Computed values

vdW-DF-cx run on ordered GeS₀.₅Se₀.₅ (P2₁/m), two-dimensional crystal, thickness of 3 layers finished: CBM depth below vacuum = 3.67 eV
SevenNet-0 (machine-learned potential) run on NbTaO₅ (P2/m), V_Ta⁰ center, pure-element reservoirs, 28-atom supercell finished: formation enthalpy = 17.89 eV
GGA-PBEsol run on MoAlNb (P3m1), (11-20) face, film thickness 9.0 Å finished: workfunction = 4.51 eV
r2SCAN+D3(BJ) run on Sb₂Ge₃O₉ (P6₃/m), two-dimensional crystal, thickness of 2 layers finished: calculated bandgap = 3.91 eV
r²SCAN run on Mn2AlSb, (100) film, about 10 Å thick (on the ordered crystal's own axes) finished: net magnetization = 1.57 μB/atom
GGA-PBE run on MgZn4Te5 (R3m), (11-20) surface, 8.8 Å film finished: CBM depth below vacuum = 3.50 eV
GGA-PBE run on CuPt-type GaAs₀.₅Sb₀.₅, (11-20) face, film thickness 8.3 Å (remark: doubtful: it includes the strain energy of another functional's geometry) finished: surface energy γ = 0.42 J/m2
GGA-PBE run on Hf3ZrCN3 (I4mm), neutral C vacancy, 32-atom cell, from the pure elements finished: formation enthalpy = 2.04 eV
GGA-PBEsol run on SnTaZrSe₄S₂, two-dimensional crystal finished: D(E) averaged from about 0.4 eV below to about 0.4 eV above EF = 0.275 states/eV per atom
r²SCAN run on Mo₃NbS₄Se₄ (Pm) finished: D(E) averaged from about 0.4 eV below to about 0.4 eV above EF = 0.297 states/eV per atom
PBE+rVV10L run on In (indium) (P6₃/mmc), (10-10) face, film thickness 5.7 Å (remark: doubtful: it includes the strain energy of another functional's geometry) finished: surface energy γ = 0.47 J/m2; vs lab value: In (I4/mmm): mean surface energy 0.674 J/m² (high temperature, near melting point)
PBE+D3(BJ) run on SbBr₃ (antimony tribromide) (C2/m), two-dimensional crystal, thickness 1 layer finished: ionization energy = 6.66 eV
MACE-MPA-0 (machine-learned potential) run on HfCo₂Si₂ (I4/mmm), (100) face, film thickness 3.7 Å finished: surface energy γ = 2.35 J/m2
GGA-PBE run on 4H-silicon carbide, (10-10) face, 8.1-Å-thick slab passivated with hydrogen finished: ionization energy = 5.04 eV
LDA run on Al₃Rh₂Ir (C2/m), Cd_Al center (next to 2 Ir and 6 Rh), 1 out of 12 (remark: doubtful) finished: D(E) averaged from about 0.4 eV below to about 0.4 eV above EF = 0.234 states/eV per atom
r²SCAN run on ScInSiGeO7 (P1), F substituting for O (site 2 of 7), 1 in 21 (remark: doubtful: it includes the strain energy of another functional's geometry) finished: energy of substitution = 1.42 eV
GGA-PBEsol run on HfGeSnSiO8 (I-4m2) finished: formation energy = -2.27 eV per atom
GGA-PBE run on InAuSb2 (R3m) finished: D(E) averaged from about 0.4 eV below to about 0.4 eV above EF = 0.644 states/eV per atom
LDA run on CdHgSSe (R3m), (11-20) surface, 6.4 Å film finished: surface energy γ = 0.47 J/m2
GGA-PBE run on ordered Si₀.₇₅Ge₀.₂₅O₂ (P3) finished: highest phonon frequency at q = 0 for the cell used in the calculation = 1194 cm⁻¹
GGA-PBEsol run on PbZrO₃ (lead zirconate) (P4mm) finished: atomic volume = 14.4 A^3/atom; vs lab value: PbZrO3 (Pbam): volume 14.27 Å³/atom (100 K, diffraction)
GGA-PBE run on AlInMgO₄ (R3m), Fe_Mg center, 1 out of 4 (remark: doubtful: the moment doesn't fit the electron count, so bands are partly filled on this k-mesh) finished: net μ_spin per cell = 4.118 μ_B, largest local spin magnetic moment μ_spin = 3.563 μ_B
GGA-PBEsol run on VTiTa₂Si₈ (Cm) finished: atomic volume = 14.1 A^3/atom
PET-MAD-S 1.6 (machine-learned potential) run on PbIn (R-3m), (11-20) face, film thickness 7.0 Å finished: surface energy γ = 0.33 J/m2
r²SCAN run on B2 FeRh (Pm-3m), (110) surface, 6.3 Å film finished: net magnetization = 2.17 μB/atom
PET-MAD-S 1.6 (machine-learned potential) run on Sn₂SSeTe₂ (P3m1), Sb_Te center (site 2 of 2), 1 out of 8 (remark: doubtful: it includes the strain energy of another functional's geometry) finished: energy of substitution = 0.80 eV
GGA-PBEsol run on TiSnPb₂O₆ (P4mm), V_Pb⁰ center, supercell of 40 atoms finished: calculated maximum gap around the Fermi energy = 1.836 eV, calculated E_LUMO − E_HOMO = 0.308 eV
LDA run on fluorite-type CoSi2 (Fm-3m), (111) surface, 15.5 Å film finished: D(E) averaged from about 0.2 eV below to about 0.2 eV above EF = 0.472 states/eV per atom
rVV10 run on PbBr₂ (lead bromide) (P3m1), two-dimensional crystal, thickness 1 layer finished: cleavage energy = 0.23 J/m2
PBE+D3(BJ) run on ordered AlP₀.₇₅As₀.₂₅ (R3m) finished: calculated direct gap Eg,dir = 2.236 eV
PBEsol+D3(BJ) run on Al₂InP₃ (Pmm2), V_P⁰ center (site 4 of 4), pure-element reservoirs, 24-atom supercell (remark: doubtful: it includes the strain energy of another functional's geometry) finished: formation enthalpy = 4.39 eV
GGA-PBEsol run on 211 MAX phase AlNb₂C, B_C center, dopant: B, 25% finished: D(E) averaged from about 0.4 eV below to about 0.4 eV above EF = 0.374 states/eV per atom